Calculated properties

| Formula | Space group | measured | Method | evGW0 direct band gap [eV] |
|---|---|---|---|---|
| Cd3TeS2 | Fdd2 | - | evGW0 from r2SCAN | 2.03 |
| Si2CN4 | Aea2 | - | evGW0 from r2SCAN | 7.42 |
| TaTiGaO6 | P4_2nm | - | evGW0 from r2SCAN | 4.09 |
| BiGeTe3 | R-3 | - | evGW0 from r2SCAN | 0.69 |
| Pt2TlS3 | P-3m1 | - | evGW0 from r2SCAN | 1.47 |
| ordered In0.5Al0.5N | P2_1 | In0.5Al0.5N (alloy, wurtzite, P63mc): optical gap = 2.56 eV (film, sputtered on sapphire, degenerate n-type 10^20-10^21 cm-3, Burstein-Moss shifted) | evGW0 from r2SCAN | 3.17 |
| Si2Se | Cmcm | - | evGW0 from r2SCAN | 1.05 |
| Sc2TeS2 | Immm | - | evGW0 from r2SCAN | 2.68 |
| Zn2MgO3 | Imm2 | Zn2MgO3 (alloy, P63mc): band gap = 3.99 eV (film, optical transmission) | evGW0 from r2SCAN | 4.23 |
| Bi6O8Se | R-3 | - | evGW0 from r2SCAN | 3.47 |
| InZnAsTe | R3m | - | evGW0 from r2SCAN | 1.11 |
| Au2SiO3 | P2_12_12_1 | - | evGW0 from r2SCAN | 2.61 |
| diamond-cubic Ge | Fd-3m | - | evGW0 from r2SCAN | 0.84 |
| wolframite-type MgMoO4 | P2/c | MgMoO4 (C2/m): optical gap = 4.97 eV (the energy at which the edge's Urbach tails converge, from 100 to 500 K, by optical absorption, on a single crystal) | evGW0 from r2SCAN | 4.84 |
| Sr2Ca2Bi2S | I4/mmm | - | evGW0 from r2SCAN | 1.72 |
| ordered Mg0.4Cd0.6Se | I-4m2 | - | evGW0 from r2SCAN | 2.83 |
| Pt2RbS3 | R-3m | - | evGW0 from r2SCAN | 2.40 |
| 2H-silver aluminate | - | - | evGW0 from r2SCAN | 4.28 |
| Ag24SeS7F8 | R3 | - | evGW0 from r2SCAN | 1.21 |
| InBi3O6 | R-3 | - | evGW0 from r2SCAN | 3.82 |
| Sr2CN2Cl2 | C2/m | - | evGW0 from r2SCAN | 7.35 |
| GeSeS | P21/c | - | evGW0 from r2SCAN | 3.84 |
| GaGeSe | R-3m | - | evGW0 from r2SCAN | 1.26 |
| palladium nitrate | P2_1/c | - | evGW0 from r2SCAN | 4.41 |